When YCrFeCoC [Pmmm, no. 47] (-4.5% (001) biaxial strain, out-of-plane dimension fixed) is calculated with r2SCAN, the calculated band gap is 0.00 eV.

When AuPd4 [I4/mmm] is calculated with HSE06, the density of states within about 0.2 eV of the Fermi level is 1.069 states/eV per atom.

We ran MACE-MPA-0 (machine-learned potential) on HfNb₃Mo₃Al [R3, no. 146] and found that its shear modulus (Hill average) is 60.47 GPa, its Young's modulus (Hill average) is 162.7 GPa, its elastic constant C11 is 250.1 GPa, its elastic constant C12 is 129.9 GPa, its elastic constant C13 is 145.8 GPa and its elastic constant C33 is 229.1 GPa.

When H₅NCl₂ [Imm2, no. 44] is calculated with LDA, the volume is 12.5 Å³/atom.

When fcc Ar (biaxial ε_∥ = +1.6%, (111) plane) is calculated with r2SCAN+D3(BJ), the energy relative to the unstrained cell is 0.403 meV/atom and the mean in-plane stress, positive in tension is 0.102 GPa.

We ran r2SCAN on Zr2Cu2GeSiSb2 [P-4m2] and found that its density of states within about 0.2 eV of the Fermi level is 0.191 states/eV per atom, its shear modulus (Hill average) is 55.38 GPa, its Young's modulus (Hill average) is 141.9 GPa, its elastic constant C11 is 195.7 GPa, its elastic constant C12 is 75.84 GPa and its elastic constant C13 is 79.28 GPa.

We ran PBEsol on Sc2HfNiCu2Al3 [Amm2] and found that its density of states within about 0.2 eV of the Fermi level is 0.574 states/eV per atom.

We ran PBEsol+DMFT on TaCo2 [Fd-3m] (on the lattice of PuCo2) and found that its largest lasting moment of a d shell in the paramagnet is 0.348 μB, its largest instantaneous moment of a d shell is 1.532 μB and its mass enhancement of the quasiparticles is 1.485.

We ran PBEsol on SrMnPb [P4/nmm] (on the lattice of SrMnGe) and found that its mean distance to the nearest neighbour is 2.818 Å and its mean distance from the Pb site to its 4 nearest neighbours is 2.661 Å.

When Sr₂BiSbO₆ [R3̄, no. 148] is calculated with rSCAN, the calculated band gap is 2.70 eV.

When Cs₄Sr₂Cl₄IBr₃ [Amm2, no. 38] is calculated with HSE06 (remark: doubtful), the hole mass (harmonic mean over directions) is 2.317 m_e.

We ran PBEsol on SrY₂S₄ [P2/m, no. 10] and found that its elastic Debye temperature is 335.2 K.

We ran rVV10 on CS2 [P42/mnm] and found that its volume is 25.8 Å³/atom.

We ran r2SCAN-L on Ti3Al [P63/mmc] (-1.2% biaxial strain in the (10-10) plane) and found that its volume is 16.2 Å³/atom. Experiment gives unstrained Ti3Al (P63/mmc) a volume of 16.72 Å³/atom (300 K, diffraction).

We ran r2SCAN+D3(BJ) on C₄H₁₂Br₄FeP [F4̄3m, no. 216] (biaxial ε_∥ = +1%, (001) plane) and found that its largest spin moment on one atom is 3.861 μB, its energy relative to the unstrained cell is 0.154 meV/atom and its mean in-plane stress, positive in tension is 0.167 GPa.

We ran HSE06 on Cu₂SiSe₃ [P2₁/c, no. 14] (biaxial ε_∥ = -0.75%, (001) plane) (remark: doubtful: the k-points may have missed a band edge, or a crossing of bands) and found that its calculated band gap is 1.98 eV.